DFT results

cubic CuPd2Ni (space group Fm-3m, No. 225)
functional: r²SCAN
Ni local moment: 1.06 Bohr magnetons
Pd local moment: 0.19 Bohr magnetons
Cu local moment: 0.05 Bohr magnetons

rhombohedral WMnO3 (space group R-3, No. 148)
functional: r²SCAN+U
Mn local moment: 4.11 Bohr magnetons
W local moment: -0.92 Bohr magnetons

tetragonal ZnPtPd14 (space group P4/mmm, No. 123)
functional: r²SCAN
Pt local moment: 0.45 Bohr magnetons

trigonal PuNa2Rb3F9 (space group P-3m1, No. 164)
functional: r²SCAN
Pu local moment: 3.50 Bohr magnetons

CeAg3Br8 (space group R-3m)
functional: r²SCAN+rVV10
Ag local moment: 0.12 Bohr magnetons

Heusler InMnPd2
functional: r²SCAN
Pd local moment: 0.11 Bohr magnetons
Mn local moment: 4.22 Bohr magnetons
expt.: ordered moment = 4.3 μB (powder, for Mn, neutron diffraction)

MnAu6Al (space group I4/mmm)
functional: r²SCAN
Mn local moment: 4.11 Bohr magnetons

rhombohedral UEuO4 (space group R-3m, No. 166)
functional: r²SCAN
Eu local moment: 6.23 Bohr magnetons
U local moment: 0.63 Bohr magnetons